Calculated properties

formula, space group, case, method, remark, computed band gap Eg [eV], experiment
PdAu2, I4/mmm, "(001) surface, 17.8 Å film", DFT (PBE), -, 0.00, -
InAl3N4, P3m1, -, HSE06@PBE, -, 2.58, -
marcasite-type RuSb2, Pnnm, -, HSEsol, -, 0.53, "band gap 0.3 eV (powder, 300 K, thermal activation of conductivity)"
monoclinic Y2ScInN4, Cm, -, DFT (PBE), -, 1.00, -
orthorhombic InGa2PAs2, Imm2, -, hybrid DFT (HSE06), -, 1.09, -
monoclinic InAl3O6, Cm, -, DFT (PBEsol), -, 2.85, -
tetragonal CsKNa2, P4/mmm, -, WC, -, 0.00, -
monoclinic Ge2BiSb3Te2Se6, Cm, -, DFT (PBEsol), doubtful: the gap is so narrow that the bands may be crossed or inverted, 0.02, -
trigonal InGaSe2, P-3m1, "two-dimensional (2D) nanosheet, 3 layers", PBE0@PBE, -, 2.05, -
monoclinic Au3In2Sb(010) slab, C2/m, 10.5 Å film, DFT (PBEsol), -, 0.00, -
hexagonal ScTlS2, P6_3/mmc, -, DFT (PBE), -, 0.95, band gap 1.51 eV (optical)
MgS, P63mc, "(10-10) surface, 10.5 Å film", HSE06@PBE, -, 1.36, -
ZnCdC2O6, R-3, -, GW (G0W0 from PBE), -, 5.51, -
cubic Ni4SiGeO8, F-43m, -, PW91, -, 0.82, -
cubic CaSnO3, -, -, B3LYP, -, 3.28, CaSnO3 (orthorhombic perovskite): band gap 4.4 eV
BaCO3, C2/m, "(100) surface, 13.5 Å film", DFT (PBE), -, 3.92, -
orthorhombic Ti2FeCo2Ga, Cmcm, -, DFT (PBEsol), -, 0.00, -
triclinic PbC2O4, P-1, "two-dimensional (2D) nanosheet, 2 layers", HSE06@PBE, -, 4.35, -
akimotoite (MgSiO3), R-3, "(0001) surface, 13.7 Å film", RPBE+D3, -, 3.73, "bulk MgSiO3 (enstatite, Pbca): band gap 8.8 eV (300 K, normal-incidence specular reflectance)"
tetragonal BaPbTi2O6, P4mm, -, PBE0, -, 3.86, -
zinc-blende SiGe, F-43m, -, WC, -, 0.42, "Si0.5Ge0.5 (alloy, amorphous): optical gap 1.43 eV (film, hydrogenated a-Si,Ge:H, about 50 at.% Ge, magnetron sputtered, Tauc plot)"
tetragonal MgZrRuIn(110) slab, P4mm, 6.9 Å film, optB88-vdW, -, 0.00, -
NbMoW2Te8, Pm, -, DFT (LDA), -, 0.00, -
Al5InGa2P6As2, P1, -, DFT (PBEsol), -, 1.38, -